Simulation summary

We ran HSE03 on a Vac<sub>O</sub><sup>×</sup> center (4-fold site) in NaCu<sub>7</sub>O<sub>4</sub> [C2/m] (24-atom cell) and found that its theoretical widest gap near the Fermi level is 1.830 eV and its theoretical gap between filled and empty levels is 1.830 eV.

When alpha-cristobalite SiO<sub>2</sub> is calculated with HSE06@PBE, the theoretical widest gap near the Fermi level is 7.324 eV and the theoretical gap between filled and empty levels is 7.324 eV. Experiment gives SiO2 (phase not stated) a band gap of 9.0 eV (indirect).

We ran GGA-PBE on Cd<sub>8</sub>Zn<sub>8</sub>SbSe<sub>11</sub>Te<sub>4</sub> [Fmm2] and found that its theoretical widest gap near the Fermi level is 0.374 eV and its theoretical gap between filled and empty levels is 0.000 eV.

We ran B3LYP on a Vac<sub>S</sub><sup>×</sup> center (site 2 of 4) in WSSe [Pm] (24-atom cell) and found that its theoretical widest gap near the Fermi level is 1.568 eV and its theoretical gap between filled and empty levels is 1.568 eV. As measured, WSSe (P3m1) has an optical gap of 1.9 eV (film, 1 layer, 0 K, photoluminescence).

We ran GGA-PBEsol on a Vac<sub>K</sub><sup>×</sup> center in ordered K<sub>0.8</sub>Na<sub>0.2</sub>Cl [I4/m] (30-atom cell) and found that its theoretical widest gap near the Fermi level is 5.118 eV and its theoretical gap between filled and empty levels is 0.000 eV.

When ordered In<sub>0.25</sub>Ga<sub>0.25</sub>Al<sub>0.5</sub>N [Pm] is calculated with MS2, the theoretical widest gap near the Fermi level is 1.977 eV and the theoretical gap between filled and empty levels is 1.977 eV.

We ran LDA on a Pb<sub>In</sub> center (site 1 of 2) in InGa<sub>2</sub>N<sub>3</sub> [P3m1] (1 in 6) and found that its theoretical widest gap near the Fermi level is 0.353 eV and its theoretical gap between filled and empty levels is 0.000 eV.

When a S<sub>Br</sub> center in ordered Cs<sub>0.25</sub>K<sub>0.75</sub>Br [Im-3m] (1 in 16) is calculated with HSE06@PBE, the theoretical widest gap near the Fermi level is 2.568 eV, the theoretical gap between filled and empty levels is 1.772 eV, the net spin moment of the cell is 1 μB and the largest spin moment on one atom is 0.430 μB.

When Tl4TiSnF12 [P-3m1] is calculated with optB88-vdW, the theoretical widest gap near the Fermi level is 3.660 eV and the theoretical gap between filled and empty levels is 3.660 eV.

When ordered In<sub>0.5</sub>Ga<sub>0.5</sub>AlO<sub>3</sub> [Cm] is calculated with HSE06@PBE, the theoretical widest gap near the Fermi level is 4.519 eV and the theoretical gap between filled and empty levels is 4.519 eV.

We ran r²SCAN+rVV10 on K3NbO8 [I-42m] and found that its theoretical widest gap near the Fermi level is 3.310 eV and its theoretical gap between filled and empty levels is 3.310 eV.

We ran HSE06@PBE on an O<sub>i</sub><sup>×</sup> center in K<sub>2</sub>MoO<sub>4</sub> [Fd-3m] (28-atom cell) and found that its theoretical widest gap near the Fermi level is 5.192 eV and its theoretical gap between filled and empty levels is 5.192 eV.

When ordered Ge<sub>1.5</sub>Si<sub>1.5</sub>N<sub>4</sub> [Cc] is calculated with HSE06@PBE, the theoretical widest gap near the Fermi level is 4.975 eV and the theoretical gap between filled and empty levels is 4.975 eV.

We ran r²SCAN0 on a Se<sub>S</sub><sup>×</sup> center in ordered MoS<sub>0.5</sub>Se<sub>1.5</sub> [P3m1] (24-atom cell) and found that its theoretical widest gap near the Fermi level is 1.977 eV and its theoretical gap between filled and empty levels is 1.977 eV.

We ran r²SCAN+D3(BJ)-ATM on In4SeS3 [Pm] and found that its theoretical widest gap near the Fermi level is 1.463 eV and its theoretical gap between filled and empty levels is 1.463 eV.

When alpha-Si<sub>3</sub>N<sub>4</sub> is calculated with B3LYP, the theoretical widest gap near the Fermi level is 6.607 eV and the theoretical gap between filled and empty levels is 6.607 eV. Experiment gives Si3N4 (P31c) an optical gap of 5.6 eV (powder, diffuse reflectance edge).

We ran PBE+D4 on an As<sub>S</sub> center (site 2 of 3) in ordered GaSe<sub>0.25</sub>S<sub>0.75</sub> [P3m1] (1 in 12) and found that its theoretical widest gap near the Fermi level is 0.643 eV and its theoretical gap between filled and empty levels is 0.000 eV.

We ran r²SCAN on a F<sub>O</sub> center in antifluorite K<sub>2</sub>O [Fm-3m] (1 in 8) and found that its theoretical widest gap near the Fermi level is 1.847 eV and its theoretical gap between filled and empty levels is 0.000 eV.

We ran r²SCAN on CaF<sub>2</sub> [I4/mmm] (under +1.5% of biaxial strain in the (001) plane) and found that its theoretical widest gap near the Fermi level is 7.776 eV and its theoretical gap between filled and empty levels is 7.776 eV. Experiment gives unstrained CaF2 (Fm-3m) a band gap of 12.1 eV (bulk).

We ran HSE03 on Cd substituting for In (next to 1 In and 3 S) in In3GaSe2S2 [P3m1] (1 in 12) and found that its theoretical widest gap near the Fermi level is 0.862 eV and its theoretical gap between filled and empty levels is 0.000 eV.

When a Vac<sub>O</sub><sup>×</sup> center in Na<sub>3</sub>OCl [Pm-3m] (40-atom cell) is calculated with r²SCAN+D3(BJ)-ATM, the theoretical widest gap near the Fermi level is 1.524 eV and the theoretical gap between filled and empty levels is 1.524 eV.

When zincblende GaAs is calculated with GGA-PBE, the theoretical widest gap near the Fermi level is 0.360 eV and the theoretical gap between filled and empty levels is 0.360 eV. Experiment gives it a band gap of 1.42 eV (cubic, direct).

When a N<sub>O</sub> center in NaReO<sub>4</sub> [I4<sub>1</sub>/a] (6.25% N) is calculated with HSEsol, the theoretical widest gap near the Fermi level is 2.225 eV, the theoretical gap between filled and empty levels is 1.834 eV, the net spin moment of the cell is 1 μB and the largest spin moment on one atom is 0.534 μB.

We ran GGA-PBE on rhombohedral BiFeO3 [R3c] and found that its theoretical widest gap near the Fermi level is 1.064 eV and its theoretical gap between filled and empty levels is 1.064 eV.